Computed values

[vdW-DF2] ordered HfW0.5Mo1.5N3 (No. 156), uniaxial strain ∥ [0001]: -1.6%: theoretical electronic band gap = 0.00 eV
[HSE] La2FeScO6 (No. 123), pressure: 5 GPa: net spin moment = 0.30 Bohr magnetons per atom
[GGA-PBEsol] Fe7Ni (Cmmm): cell volume per atom = 11.0 Å³ per atom
[PET-MAD-S 1.6 (machine-learned potential)] HfZrO4 (Pc), -0.5% biaxial strain in the (001) plane: cell volume per atom = 11.2 Å³ per atom
[GGA-PBE] Co5Pd3Si2Ge2 (Pmm2): first-shell Co bond distance (max.) = 2.827 angstrom
[GGA-PBE] marcasite FeTe2 (No. 58), uniaxial strain ∥ [010]: -2%: lattice constant a = 5.283 angstrom, cell length b = 6.132 angstrom, lattice constant c = 3.902 angstrom, theoretical density = 8.172 g/cm^3, average nearest-neighbor distance = 2.526 angstrom, minimum distance from Te to its nearest neighbors = 2.526 angstrom; vs lab value: FeTe2 (Pnnm): a = 5.29, b = 6.27, c = 3.86 Å (on the paper's own axes); unstrained FeTe2 (frohbergite, Pnnm): density = 8.094 g/cm³ (X-ray)
[rSCAN] TaB2 (P6/mmm), on the lattice of VB2: density of electronic states g(E) within roughly 0.2 eV on either side of the Fermi level = 0.223 states/eV per atom, average Fermi velocity = 11.64 10⁵ m/s
[GGA-PBE] ScNb2VB4 (Pm): theoretical electronic band gap = 0.00 eV
[PET-MAD-S 1.6 (machine-learned potential)] In4PAsSb2 (P3m1): elastic constant C44 = 20.34 GPa, Hill-averaged Poisson ratio = 0.296, empirical Vickers hardness estimate = 3.599 GPa, longitudinal sound speed in the polycrystalline material = 3.889 km/s, S-wave velocity of the polycrystalline material = 2.093 km/s, Debye temperature from elastic constants = 221.8 K
[PET-MAD-S 1.6 (machine-learned potential)] SrBeS4 (No. 14) (remark: doubtful: it relaxed to a cell whose proportions differ from the given one's by over 8%): cell volume per atom = 21.2 Å³ per atom
[SevenNet-0 (machine-learned potential)] ordered Hf0.75Zr0.25Se2 (No. 25): ΔH_f = -1.15 eV per atom
[MACE-MPA-0 (machine-learned potential)] Co3PtTe4 (No. 10) (remark: without LO-TO splitting): highest optical phonon frequency at Γ = 199 cm-1
[LDA] monoclinic HfO2 (remark: doubtful: it includes the strain energy of another functional's geometry): structural energy difference relative to the P42/nmc form = -35.08 meV per atom
[LDA+U] Na4FeO3 (No. 9): max. atomic spin moment m_s = 3.678 Bohr magnetons
[LDA] CsBa2PCl2 (No. 187) (remark: doubtful): static dielectric constant ε_0 = 12.6
[SevenNet-l3i5 (machine-learned potential)] ordered MgTe0.25Se0.25S0.5 (No. 8): lowest ω_opt(Γ) (< 0 if imaginary) = 51.11 cm-1